Crystal	Symmetry	Case	Theory	Calculated band gap [eV]	observed
SrCN2	R-3m, rhombohedral	on the lattice of CaCN2	DFT (PBE)	3.61	-
PbSi4Ge5	I-4m2, tetragonal	-	PBEsol+SOC	0.00	-
wurtzite AlAs	P63mc, hexagonal	on the lattice of GaAs	PBEsol0	3.04	unstrained AlAs (F-43m): band gap = 2.16 eV (approximate)
EuBi3	P4/mmm, tetragonal	on the lattice of EuSn3	DFT (r2SCAN)	0.00	-
SnZnO2	P-4m2, tetragonal	-	LAK	0.00	-
cuprite (Cu2O)	-	-	DFT (PBE)	0.42	band gap = 2.0 eV (cuprite)
4H-SnSe2	-	-	GW (G₀W₀@LDA)	0.46	SnSe2 (P-3m1): band gap = 1.0 eV (n-type)
Hf5C2N3	R-3m	-4.5% biaxial strain in the (0001) plane, other dimensions held	DFT (LDA)	0.00	-
K2ZnO2	Immm, orthorhombic	-	HSE06@PBE	2.00	-
ordered W0.8Mo0.2N	Cm, monoclinic	at 12 GPa	PW91	0.00	-
BaSrHf2O6	R3m, rhombohedral	-	GW (G₀W₀@PBE)	5.21	-
W2Mo2Se7Te	Pm, monoclinic	-1% biaxial strain in the (001) plane	PBE0@PBE	1.84	-
SnHfO4	P-421m, tetragonal	-1.5% uniaxial strain along [110]	DFT (r2SCAN)	3.42	-
SrAl2GeO6	P4/mmm, tetragonal	at 2 GPa	HSEsol	0.00	-
NbVMoO8	Cm, monoclinic	+2% uniaxial strain along [001], other dimensions held	DFT (PBEsol)	1.04	-
ordered Sn0.5Si0.5O2	I41md, tetragonal	+2.4% biaxial strain in the (001) plane	HSE06@PBE	4.20	-
CuPt-ordered GaAs0.5Sb0.5	R3m, rhombohedral	-1.5% uniaxial strain along [0001], other dimensions held	DFT (PBEsol)	0.00	unstrained GaAs0.5Sb0.5 (alloy, F-43m): band gap = 0.81 eV
NbNiAl2	I-4m2	+2% uniaxial strain along [100], other dimensions held	revTPSS	0.00	-
NaCl-type InTe	-	at 4 GPa	DFT (PBE)	0.00	InTe (tetragonal TlSe-type, I4/mcm) at ambient pressure: band gap = 0.4 eV (77 K, scanning tunnelling spectroscopy)
GeSi3O8	C2	-2.25% biaxial strain in the (001) plane	HSE06@PBE	6.63	-
Ni4GeSi3	Pm	+2.25% shear strain between [001] and [100]	optB88-vdW	0.00	-
rock-salt SrSe	Fm-3m, cubic	-	DFT (r2SCAN)	2.65	band gap = 3.81 eV (NaCl type, single crystal, 2 K, indirect, X conduction band to Gamma valence band)
GeSi2O6	C2, monoclinic	-	DFT (PBE)	4.36	-
Sr2NbSnO6	P4/mmm	-	AM05	0.00	-